DFT results

SrHfO3 (space group P4/mbm), -1.5% biaxial strain in the (110) plane / PBEsol (remark: without LO-TO splitting) / top zone-centre optical mode: 802 1/cm
GaS (space group P63mc) / r2SCAN+D3(BJ)-ATM (remark: without LO-TO splitting) / top zone-centre optical mode: 366 1/cm; vs expt.: GaS (layered hexagonal, P63/mmc): highest zone-centre phonon 359 cm⁻¹ (Raman spectroscopy)
SnSi3O8 (space group C2) / PBE (remark: without LO-TO splitting) / top zone-centre optical mode: 1155 1/cm
Hg2PCl (space group P3m1) / PET-MAD-S 1.6 (machine-learned potential) (remark: without LO-TO splitting) / top zone-centre optical mode: 301 1/cm
Al2PAs (space group P3m1) / PBE (remark: without LO-TO splitting) / top zone-centre optical mode: 404 1/cm
GaSb, biaxially strained by -4.5% in the (111) plane / PBE (remark: without LO-TO splitting) / top zone-centre optical mode: 231 1/cm; vs expt.: unstrained GaSb (zinc blende, F-43m): highest zone-centre phonon 225.6 cm⁻¹ (Raman scattering)
ZnHgSTe (space group R3m) / PET-OMat-S (machine-learned potential) (remark: without LO-TO splitting) / top zone-centre optical mode: 277 1/cm
Bi2YO4Cl (space group P4/mmm) / PBE (remark: without LO-TO splitting) / top zone-centre optical mode: 519 1/cm
WMo3 (space group Cmmm) / PET-OMAD-S (machine-learned potential) (remark: without LO-TO splitting) / top zone-centre optical mode: 251 1/cm
HfSiC2 (space group P3m1), -1.5% (11-20) biaxial strain, out-of-plane dimension fixed / PBE (remark: without LO-TO splitting) / top zone-centre optical mode: 871 1/cm
SnPb2S2Te (space group Imm2) / PET-OMat-S (machine-learned potential) (remark: without LO-TO splitting) / top zone-centre optical mode: 187 1/cm
Fe3Mn2 (space group Fmmm) / MEAM (force field) (remark: without LO-TO splitting) / top zone-centre optical mode: 265 1/cm
GaAlP2 (space group R3m) / PBEsol (remark: without LO-TO splitting) / top zone-centre optical mode: 437 1/cm
RuWO5 (space group Pmma) / PET-OMat-S (machine-learned potential) (remark: without LO-TO splitting) / top zone-centre optical mode: 790 1/cm
YGaO3 (space group R32) / MACE-MPA-0 (machine-learned potential) (remark: without LO-TO splitting) / top zone-centre optical mode: 601 1/cm
SnGeO4 (space group Cmmm), biaxially strained by -2% in the (001) plane / PET-OMat-S (machine-learned potential) (remark: without LO-TO splitting) / top zone-centre optical mode: 772 1/cm
Ti2Al3 (space group R-3m) / PBEsol (remark: without LO-TO splitting) / top zone-centre optical mode: 327 1/cm
HgMgSeTe (space group P3m1), at the lattice parameters of CdHgSeTe / PET-MAD-S 1.6 (machine-learned potential) (remark: without LO-TO splitting) / top zone-centre optical mode: 271 1/cm
HgPbTe2 (space group P3m1) / rVV10 (remark: without LO-TO splitting) / top zone-centre optical mode: 127 1/cm
Mo3ReS8 (space group Imm2) / GFN1-xTB (tight binding) (remark: doubtful: it relaxed to a cell whose proportions differ from the given one's by over 8%; without LO-TO splitting) / top zone-centre optical mode: 401 1/cm
AlGaNP (space group R3m) / PET-OMAD-S (machine-learned potential) (remark: without LO-TO splitting) / top zone-centre optical mode: 536 1/cm
InGaAs2 (space group P3m1), -1% biaxial strain in the (0001) plane / PBE (remark: without LO-TO splitting) / top zone-centre optical mode: 236 1/cm
PbGeI4 (space group C2/m) / PET-OMat-S (machine-learned potential) (remark: without LO-TO splitting) / top zone-centre optical mode: 90 1/cm
ZnGeN2 (space group R-3m) / PBE (remark: without LO-TO splitting) / top zone-centre optical mode: 604 1/cm; vs expt.: ZnGeN2 (Pna21): highest zone-centre phonon 785.9 cm⁻¹ (single crystal, polarized micro-Raman)
SnSi7 (space group P-43m), biaxially strained by -0.5% in the (001) plane / PBE (remark: without LO-TO splitting) / top zone-centre optical mode: 474 1/cm
Hf2ZrTiS8 (space group I-4) / SevenNet-l3i5 (machine-learned potential) (remark: without LO-TO splitting) / top zone-centre optical mode: 379 1/cm
V4TaCN4 (space group P3m1) / MACE-MPA-0 (machine-learned potential) (remark: without LO-TO splitting) / top zone-centre optical mode: 484 1/cm
PtBaSb (space group P-6m2) / PET-MAD-S 1.6 (machine-learned potential) (remark: without LO-TO splitting) / top zone-centre optical mode: 176 1/cm
WSeTe, isolated sheet, +1.6% in-plane biaxial strain / SevenNet-l3i5 (machine-learned potential) (remark: without LO-TO splitting) / top zone-centre optical mode: 264 1/cm
GaB2N2P (space group P3m1), external pressure of 15 GPa / PET-OMat-S (machine-learned potential) (remark: without LO-TO splitting) / top zone-centre optical mode: 1131 1/cm
InCu2AlO4 (space group P-3m1) / MACE-MPA-0+D3(BJ) (machine-learned potential) (remark: without LO-TO splitting) / top zone-centre optical mode: 732 1/cm
orthorhombic GeSe, biaxially strained by -2% in the (100) plane / rVV10 (remark: without LO-TO splitting) / top zone-centre optical mode: 206 1/cm; vs expt.: unstrained GeSe (gamma, hexagonal layered, P63mc): highest zone-centre phonon 269 cm⁻¹ (Raman spectroscopy)